Computed values

Within r2SCAN, Ag2SiP2 (space group I-42d) is found to have a hole effective mass in the heaviest direction of 0.40 m_0, an energy separation to the next band at the valence band maximum of 0.94 eV, a minimum energy spacing between the highest and second-highest valence bands near the band edge of 0.87 eV and a magnitude of the exchange splitting of the valence band edge of 0.00 eV.

Cu2V2O7 (space group P-1) was studied in Boltzmann equation in r2SCAN+U, where its κC/(κP + κC) at T = 300 K (r2SCAN+U phonon BTE) equals 20.69 % and its average phonon linewidth-to-frequency ratio at 300 K from the Boltzmann transport equation with r2SCAN+U equals 3.27 %.

Within r2SCAN, Sc6TeO12 (space group R-3) is found to have a shear modulus of 85 GPa and a modulus of elasticity of 220 GPa.

Ba5Bi2O2 (space group Cc) was studied in HSE06, where its theoretical Eg equals 1.4 eV.

zinc-blende BePo (space group F-43m) (temperature: 300, grain: 20, mass of: Po, mass: 127.6) was studied in Boltzmann equation in r2SCAN, with Po's mass set to 127.6, where its direction-averaged κL (20 nm grains, 300 K, r²SCAN phonon BTE, one element's mass changed) equals 7.81 W m⁻¹ K⁻¹.

AlTi7N8 (space group Fm-3m) was studied in r2SCAN, where its total magnetic moment per atom equals 0.0 μB/atom.

Within r2SCAN, the (01-12) surface of Mn2Co3Al (space group P-3m1) is found to have a workfunction of 4.0 eV.

Within r2SCAN+D4, for the best-conducting or the mean polarisation, TiTeSe (space group C2/m) (remark: above a zero of ε1 at 0.44 eV that is too damped to count) is found to have a lowest plasmon energy for the electric field along the most conductive direction or averaged over directions of 6.45 eV.

RbErO2 (space group R-3m) was studied in r2SCAN+rVV10, where its E_form equals -3.1 eV/atom.

Within Boltzmann equation in r2SCAN+rVV10, Ga4SnSb2Te (space group I-42m) is found to have a Wigner coherence term as a fraction of the total lattice thermal conductivity at 300 K (r2SCAN, Boltzmann transport) of 1.04 %, a ratio of largest to smallest principal lattice thermal conductivity at 300 K from the phonon Boltzmann equation at the r²SCAN level of 1.12, a lowest directional κL at 300 K (r2SCAN, phonon BTE) of 13.32 W m⁻¹ K⁻¹, an average frequency-normalised phonon linewidth at 300 K (Boltzmann transport, r2SCAN) of 0.74 % and an average κ_lat (r2SCAN+vdW, 300 K) of 14.38 W m⁻¹ K⁻¹.

Magnéli phase V4O7 was studied in r2SCANh, where its average volume per atom equals 10 Å^3/atom. In the lab, it shows a volume of 10.04 Å³/atom (diffraction).

SrCaYBiO6 (space group P-1) (gap: HSE06) was studied in the Bethe-Salpeter equation (on r2SCAN's bands), where its BSE-calculated electron–hole binding energy of the lowest-lying spin-singlet exciton equals 0.974 eV, its energy offset ΔE of the lowest optically bright exciton from the lowest singlet state equals 426 meV, its energy of the first non-dark singlet exciton relative to the lowest singlet equals 314 meV, its total oscillator strength density of the lowest-lying bright exciton equals 0.18 per nm³, its oscillator strength f of the lowest-energy bright exciton, maximized over light polarization equals 0.5 per nm³ and its E(S1) − E(T1) equals 258.4 meV.

Gd3YO6 (space group R-3) was studied in HSE06, where its phonon MFP at 50% of cumulative κL at 300 K from the HSE06 Boltzmann transport equation equals 105.4 nm and its τ_4ph⁻¹/τ_tot⁻¹ for heat-carrying phonons at T = 300 K (HSE06, Boltzmann equation) equals 2.7 %.

Y4Al4O11 (space group P1) was studied in G0W0 with spin-orbit coupling, where its theoretical Eg equals 3.5 eV.

Within HSE06, AlSiP (space group P3m1) is found to have a theoretical Eg of 1.6 eV.

LiVN2 (space group Pna21) was studied in r2SCAN, where its κph,a (300 K, r2SCAN BTE) equals 13.86 W m⁻¹ K⁻¹, its r2SCAN lattice thermal conductivity κL in the b direction at 300 K from the phonon Boltzmann equation equals 15.57 W m⁻¹ K⁻¹, its c-axis lattice thermal conductivity at 300 K from the Boltzmann transport equation with r2SCAN equals 14.95 W m⁻¹ K⁻¹, its phonon mean free path at 50% cumulative lattice thermal conductivity at 300 K (BTE, r2SCAN) equals 49.5 nm, its directionally averaged lattice thermal conductivity κl at 300 K for a monoisotopic composition (Peierls–Boltzmann equation, r2SCAN) equals 14.94 W m⁻¹ K⁻¹ and its fractional four-phonon contribution to the inverse lifetime of heat-carrying phonons at 300 K from Boltzmann transport theory at the r2SCAN level equals 6.1 %.

CuIn2AsS2 (space group I-4m2) was studied in HSE06, where its theoretical Eg equals 0.6 eV.

TmRh6Si4 (space group P-6m2) was studied in r2SCAN, where its E_form equals -1.1 eV/atom.

Nd4GaTe3 (space group P2/c) was studied in r2SCAN+rVV10, from the optical spectrum, where its Drude plasma energy ħω_p equals 2.80 eV.

The (210) surface plane of CoRhAs (space group Pnma) was studied in r2SCAN, where its surface energy equals 1.1 J/m².

Within PBEsol, cubic Ti2C is found to have a K0 of 150 GPa.

Within DD-r2SCANH with spin-orbit coupling, chalcopyrite AgGaSe2 is found to have an energy by which the lowest direct gap exceeds the band gap with the DD-r2SCANH functional of 0.00 eV.

SrFe2OS2 (space group Pmmn) was studied in r2SCAN, where its largest local moment equals 2.92 Bohr magnetons, its saturation magnetic polarisation Js equals 0.00 T and its energy of the lowest non-ferromagnetic order relative to the ferromagnetic state equals -78 meV per magnetic atom. Measurements on SrFe2OS2 (Pmmn) find an ordered moment of 3.3 μB (for Fe, 10 K, neutron powder diffraction).

Sr4Pt3Ag (space group Pmm2) was studied in r2SCAN, where its E_form equals -0.7 eV/atom.

Be2Si2Sb3P (space group C2) was studied in r2SCAN, where its crystal density equals 4.37 g/cm³, its ΔE vs. competing phases equals 63 meV atom⁻¹ and its cohesion energy equals 3.55 eV/atom.

Within r2SCAN, Ca2Zn3Al6 (space group P-62m) is found to have a λ⟨ω²⟩ (r2SCAN, with any SOC correction) of 195 meV² and an Allen-Dynes logarithmic average frequency ωln (r2SCAN, any SOC correction included) of 21.0 meV.

DyNi6Si4 (space group P-6m2) was studied in r2SCAN, where its energy width of the hyperbolic regime equals 0.00 eV, its chroma C* equals 6, its CIELAB lightness equals 75, its a* value equals -1, its yellowness (b*) equals 6 and its minimum plasma frequency over polarization directions equals 3.11 eV.

orthorhombic perovskite LaInO3 was studied in r2SCAN, where its κph,a (300 K, r2SCAN BTE) equals 3.92 W m⁻¹ K⁻¹, its r2SCAN lattice thermal conductivity κL in the b direction at 300 K from the phonon Boltzmann equation equals 3.90 W m⁻¹ K⁻¹, its c-axis lattice thermal conductivity at 300 K from the Boltzmann transport equation with r2SCAN equals 3.99 W m⁻¹ K⁻¹, its phonon mean free path at 50% cumulative lattice thermal conductivity at 300 K (BTE, r2SCAN) equals 41.0 nm, its directionally averaged lattice thermal conductivity κl at 300 K for a monoisotopic composition (Peierls–Boltzmann equation, r2SCAN) equals 3.95 W m⁻¹ K⁻¹ and its fractional four-phonon contribution to the inverse lifetime of heat-carrying phonons at 300 K from Boltzmann transport theory at the r2SCAN level equals 11.8 %.

α-Zn2V2O7 (space group C2/c) was studied in HSE06, of the electrons alone, at long wavelengths, where its birefringence Δn equals 0.046 and its index of refraction equals 1.919.

Zr3TaC4 (space group Pm-3m) was studied in phonons alone in r2SCAN, at 300 K, where its electron λ_mfp (300 K, r2SCAN) equals 8.1 nm.

Within r2SCAN, Sc7C2Cl10 (space group C2/m) is found to have a largest local moment of 0.29 Bohr magnetons, a saturation magnetic polarisation Js of 0.00 T, an absolute DOS spin polarization at EF of 0.00 % and an energy of the lowest non-ferromagnetic order relative to the ferromagnetic state of -32 meV per magnetic atom.

Within HSE06, ErTaO4 (space group C2/c) is found to have a HSE06 lattice thermal conductivity in the a direction at 300 K from the phonon BTE of 6.83 W m⁻¹ K⁻¹, a κL along b at 300 K (BTE, HSE06) of 4.26 W m⁻¹ K⁻¹, a lattice thermal conductivity along the c axis at 300 K (BTE, HSE06) of 6.67 W m⁻¹ K⁻¹, a phonon MFP at 50% of cumulative κL at 300 K from the HSE06 Boltzmann transport equation of 22.1 nm, a Tr(κL)/3 of the isotope-pure crystal at 300 K from the phonon Boltzmann equation with HSE06 of 5.77 W m⁻¹ K⁻¹ and a τ_4ph⁻¹/τ_tot⁻¹ for heat-carrying phonons at T = 300 K (HSE06, Boltzmann equation) of 4.9 %.